{"formula": "zinc-blende HgSe", "sg": "F-43m", "case": "+1.2% shear strain between [110] and [001]", "xc": "DFT (LDA)", "energy relative to the unstrained cell [meV/atom]": 0.280, "shear stress [GPa]": 0.269}
{"formula": "tetragonal Sn4Au3CuLa2", "sg": "No. 115", "case": "+0.8% biaxial strain in the (110) plane", "xc": "DFT-r2SCAN", "density of states within about 0.2 eV of the Fermi level [states/eV per atom]": 0.373, "energy relative to the unstrained cell [meV/atom]": 1.139, "mean in-plane stress, positive in tension [GPa]": 1.022}
{"formula": "rhombohedral Al3InBP5", "sg": "No. 160", "case": "on the lattice of InAl3BAs5", "xc": "DFT-r2SCAN", "mean distance to the nearest neighbour [Å]": 2.355, "mean distance from the P site to its first shell of neighbours [Å]": 2.435}
{"formula": "monoclinic C10H8N2", "sg": "No. 14", "xc": "rVV10", "mean electron mass [electron masses]": 4.80}
{"formula": "rhombohedral LiBrF6", "sg": "No. 166", "xc": "EV93", "hole mass (harmonic mean over directions) [m_e]": 4.008}
{"formula": "tetragonal BiInSb2O8", "sg": "No. 82", "xc": "GAM", "volume [Å³ per atom]": 13.4}
{"formula": "SrTiO3", "sg": "I4/m", "case": "+1% biaxial strain in the (001) plane", "xc": "WC", "calculated band gap [eV]": 2.99, "experimental value": "unstrained SrTiO3 (Pm-3m): band gap 3.2 eV (powder, photoelectrochemical photocurrent spectrum)"}
{"formula": "tetragonal InMnNb2", "sg": "No. 123", "xc": "MACE-MPA-0 (machine-learned potential)", "lowest optical phonon at the zone centre (negative if imaginary) [cm⁻¹]": 76.98}